Simulation summary

We ran GGA-PBEsol on CoGaGe in P4/nmm and found that its cell volume per atom is 14.0 Å³ per atom.

We ran PET-OMat-S (machine-learned potential) on CdCsPbRb in Ama2 and found that its cell volume per atom is 47.9 Å³ per atom.

When ZnCN2 (I-42d) is measured, the volume is 13.16 Å³/atom (293 K, diffraction). When zinc carbodiimide in I4̄2d is calculated with HSE, the cell volume per atom is 13.5 Å³ per atom.

When La₃Pt₂Si₄ in C2/m is calculated with r²SCAN, the cell volume per atom is 22.3 Å³ per atom.

When CrPt₇ in P1̄ is calculated with MACE-MPA-0 (machine-learned potential), the cell volume per atom is 15.3 Å³ per atom.

We ran MEAM (force field) on CoMn in Pmma and found that its cell volume per atom is 11.4 Å³ per atom.

We ran PET-MAD-S 1.6 (machine-learned potential) on Al₂GaIn₂P₃S₃ in Pmm2 and found that its cell volume per atom is 23.2 Å³ per atom.

Experiment gives PtS2 (P-3m1) a volume of 18.26 Å³/atom (diffraction). We ran r²SCAN+D3(BJ) on platinum disulphide in P6₃mc and found that its cell volume per atom is 19.1 Å³ per atom.